First-principles data

crystal; symmetry; system; functional; result; lab value
Ca3HgO4; Pmmn, #59; -; a learned potential, harmonic, on a structure that the potential relaxed and DFT didn't; "minimum optical mode frequency at Γ from a machine-learning force field (MLFF, imaginary modes negative) 41 cm^-1; ω_max(Γ) (MLIP, no LO-TO splitting) 478 cm^-1; lowest vibrational wavenumber among modes that double the unit cell (machine-learned force field, negative when imaginary) 28 cm^-1; imaginary soft-mode frequency from an ML potential (most negative value, 0 if none) 0 cm^-1; MLIP maximum phonon frequency 545 cm^-1; MLIP-predicted mean phonon wavenumber 279 cm^-1"; -
Ag2Ca; Imma, #74; -; a learned potential, harmonic, on a structure that the potential relaxed and DFT didn't; "minimum optical mode frequency at Γ from a machine-learning force field (MLFF, imaginary modes negative) 56 cm^-1; ω_max(Γ) (MLIP, no LO-TO splitting) 200 cm^-1; lowest vibrational wavenumber among modes that double the unit cell (machine-learned force field, negative when imaginary) 27 cm^-1; imaginary soft-mode frequency from an ML potential (most negative value, 0 if none) 0 cm^-1; MLIP maximum phonon frequency 203 cm^-1; MLIP-predicted mean phonon wavenumber 114 cm^-1"; -
GaSb3Ti5; P6_3/mcm, #193; -; a learned potential, harmonic, on a structure that the potential relaxed and DFT didn't; "minimum optical mode frequency at Γ from a machine-learning force field (MLFF, imaginary modes negative) 86 cm^-1; ω_max(Γ) (MLIP, no LO-TO splitting) 312 cm^-1; lowest vibrational wavenumber among modes that double the unit cell (machine-learned force field, negative when imaginary) 66 cm^-1; imaginary soft-mode frequency from an ML potential (most negative value, 0 if none) 0 cm^-1; MLIP maximum phonon frequency 312 cm^-1; MLIP-predicted mean phonon wavenumber 189 cm^-1"; -
Dy3Ga5O12; Ia-3d; -; a learned potential, harmonic, on a structure that the potential relaxed and DFT didn't; "minimum optical mode frequency at Γ from a machine-learning force field (MLFF, imaginary modes negative) 87 cm^-1; ω_max(Γ) (MLIP, no LO-TO splitting) 758 cm^-1; lowest vibrational wavenumber among modes that double the unit cell (machine-learned force field, negative when imaginary) 80 cm^-1; imaginary soft-mode frequency from an ML potential (most negative value, 0 if none) 0 cm^-1; MLIP maximum phonon frequency 758 cm^-1; MLIP-predicted mean phonon wavenumber 363 cm^-1"; -
Dy2Pd2Ga; Immm; -; a learned potential, harmonic, on a structure that the potential relaxed and DFT didn't; "minimum optical mode frequency at Γ from a machine-learning force field (MLFF, imaginary modes negative) 84 cm^-1; ω_max(Γ) (MLIP, no LO-TO splitting) 215 cm^-1; lowest vibrational wavenumber among modes that double the unit cell (machine-learned force field, negative when imaginary) 55 cm^-1; imaginary soft-mode frequency from an ML potential (most negative value, 0 if none) 0 cm^-1; MLIP maximum phonon frequency 225 cm^-1; MLIP-predicted mean phonon wavenumber 111 cm^-1"; -
Hf6NiSb2; P-62m, #189; -; a learned potential, harmonic, on a structure that the potential relaxed and DFT didn't; "minimum optical mode frequency at Γ from a machine-learning force field (MLFF, imaginary modes negative) 89 cm^-1; ω_max(Γ) (MLIP, no LO-TO splitting) 223 cm^-1; lowest vibrational wavenumber among modes that double the unit cell (machine-learned force field, negative when imaginary) 59 cm^-1; imaginary soft-mode frequency from an ML potential (most negative value, 0 if none) 0 cm^-1; MLIP maximum phonon frequency 240 cm^-1; MLIP-predicted mean phonon wavenumber 131 cm^-1"; -
LiGaSe2; I-42d; element: Se; a learned potential, harmonic, on a structure that the potential relaxed and DFT didn't; "minimum optical mode frequency at Γ from a machine-learning force field (MLFF, imaginary modes negative) 76 cm^-1; ω_max(Γ) (MLIP, no LO-TO splitting) 362 cm^-1; lowest vibrational wavenumber among modes that double the unit cell (machine-learned force field, negative when imaginary) 44 cm^-1; imaginary soft-mode frequency from an ML potential (most negative value, 0 if none) 0 cm^-1; MLIP maximum phonon frequency 397 cm^-1; MLIP-predicted mean phonon wavenumber 206 cm^-1"; -
BaLaSn; I4/mmm; -; a learned potential, harmonic, on a structure that the potential relaxed and DFT didn't; "minimum optical mode frequency at Γ from a machine-learning force field (MLFF, imaginary modes negative) 25 cm^-1; ω_max(Γ) (MLIP, no LO-TO splitting) 115 cm^-1; lowest vibrational wavenumber among modes that double the unit cell (machine-learned force field, negative when imaginary) 24 cm^-1; imaginary soft-mode frequency from an ML potential (most negative value, 0 if none) 0 cm^-1; MLIP maximum phonon frequency 130 cm^-1; MLIP-predicted mean phonon wavenumber 76 cm^-1"; -
Al9Ca5; R-3m, #166; element: Al; a learned potential, harmonic, on a structure that the potential relaxed and DFT didn't; "minimum optical mode frequency at Γ from a machine-learning force field (MLFF, imaginary modes negative) 91 cm^-1; ω_max(Γ) (MLIP, no LO-TO splitting) 359 cm^-1; lowest vibrational wavenumber among modes that double the unit cell (machine-learned force field, negative when imaginary) 45 cm^-1; imaginary soft-mode frequency from an ML potential (most negative value, 0 if none) 0 cm^-1; MLIP maximum phonon frequency 359 cm^-1; MLIP-predicted mean phonon wavenumber 196 cm^-1"; -
Ga2Ir2Y; P4/nmm, #129; -; a learned potential, harmonic, on a structure that the potential relaxed and DFT didn't; "minimum optical mode frequency at Γ from a machine-learning force field (MLFF, imaginary modes negative) 31 cm^-1; ω_max(Γ) (MLIP, no LO-TO splitting) 275 cm^-1; lowest vibrational wavenumber among modes that double the unit cell (machine-learned force field, negative when imaginary) 15 cm^-1; imaginary soft-mode frequency from an ML potential (most negative value, 0 if none) 0 cm^-1; MLIP maximum phonon frequency 282 cm^-1; MLIP-predicted mean phonon wavenumber 146 cm^-1"; -
CaO7Sb3; Pnma, #62; -; a learned potential, harmonic, on a structure that the potential relaxed and DFT didn't; "minimum optical mode frequency at Γ from a machine-learning force field (MLFF, imaginary modes negative) -347 cm^-1; ω_max(Γ) (MLIP, no LO-TO splitting) 754 cm^-1; lowest vibrational wavenumber among modes that double the unit cell (machine-learned force field, negative when imaginary) -324 cm^-1; imaginary soft-mode frequency from an ML potential (most negative value, 0 if none) -347 cm^-1; MLIP maximum phonon frequency 754 cm^-1"; -
Sc2GeTe4; R-3m; -; a learned potential, harmonic, on a structure that the potential relaxed and DFT didn't; "minimum optical mode frequency at Γ from a machine-learning force field (MLFF, imaginary modes negative) 45 cm^-1; ω_max(Γ) (MLIP, no LO-TO splitting) 257 cm^-1; lowest vibrational wavenumber among modes that double the unit cell (machine-learned force field, negative when imaginary) 15 cm^-1; imaginary soft-mode frequency from an ML potential (most negative value, 0 if none) 0 cm^-1; MLIP maximum phonon frequency 259 cm^-1; MLIP-predicted mean phonon wavenumber 122 cm^-1"; -
In2RbSn2; I4/mmm, #139; -; a learned potential, harmonic, on a structure that the potential relaxed and DFT didn't; "minimum optical mode frequency at Γ from a machine-learning force field (MLFF, imaginary modes negative) 42 cm^-1; ω_max(Γ) (MLIP, no LO-TO splitting) 164 cm^-1; lowest vibrational wavenumber among modes that double the unit cell (machine-learned force field, negative when imaginary) 32 cm^-1; imaginary soft-mode frequency from an ML potential (most negative value, 0 if none) 0 cm^-1; MLIP maximum phonon frequency 169 cm^-1; MLIP-predicted mean phonon wavenumber 88 cm^-1"; -
CdI2-type silicon disulfide; -; -; a learned potential, harmonic, on a structure that the potential relaxed and DFT didn't; "minimum optical mode frequency at Γ from a machine-learning force field (MLFF, imaginary modes negative) 245 cm^-1; ω_max(Γ) (MLIP, no LO-TO splitting) 592 cm^-1; lowest vibrational wavenumber among modes that double the unit cell (machine-learned force field, negative when imaginary) 33 cm^-1; imaginary soft-mode frequency from an ML potential (most negative value, 0 if none) 0 cm^-1; MLIP maximum phonon frequency 609 cm^-1; MLIP-predicted mean phonon wavenumber 313 cm^-1"; SiS2 (bulk chain structure of edge-sharing tetrahedra, Ibam): highest zone-centre phonon = 630 cm⁻¹ (Raman)
Ca4MnTe5; I-4, #82; -; a learned potential, harmonic, on a structure that the potential relaxed and DFT didn't; "minimum optical mode frequency at Γ from a machine-learning force field (MLFF, imaginary modes negative) 43 cm^-1; ω_max(Γ) (MLIP, no LO-TO splitting) 199 cm^-1; lowest vibrational wavenumber among modes that double the unit cell (machine-learned force field, negative when imaginary) 23 cm^-1; imaginary soft-mode frequency from an ML potential (most negative value, 0 if none) 0 cm^-1; MLIP maximum phonon frequency 223 cm^-1; MLIP-predicted mean phonon wavenumber 124 cm^-1"; -
MgN5Ti4; Immm, #71; -; a learned potential, harmonic, on a structure that the potential relaxed and DFT didn't; "minimum optical mode frequency at Γ from a machine-learning force field (MLFF, imaginary modes negative) 173 cm^-1; ω_max(Γ) (MLIP, no LO-TO splitting) 624 cm^-1; lowest vibrational wavenumber among modes that double the unit cell (machine-learned force field, negative when imaginary) 47 cm^-1; imaginary soft-mode frequency from an ML potential (most negative value, 0 if none) 0 cm^-1; MLIP maximum phonon frequency 668 cm^-1; MLIP-predicted mean phonon wavenumber 414 cm^-1"; -